DFT results

crystal & space group & lab value & functional & remark & volume [A^3/atom] \\
\hline
uranium monoxide & Fm$\bar{3}$m & volume = 14.89 Å³/atom (diffraction) & DFT-HSE06 & - & 14.6 \\
A15 V$_{3}$Sn & - & volume = 15.44 Å³/atom (diffraction) & rev-vdW-DF2 & - & 15.0 \\
KSi$_{2}$P$_{3}$ & C2/c & volume = 22.44 Å³/atom (296 K, diffraction) & BLYP & - & 24.2 \\
Cs$_{2}$Hg$_{3}$I$_{8}$ & Cm & volume = 45.23 Å³/atom (294 K, diffraction) & DFT-PBE & it relaxed far from the starting structure & 52.5 \\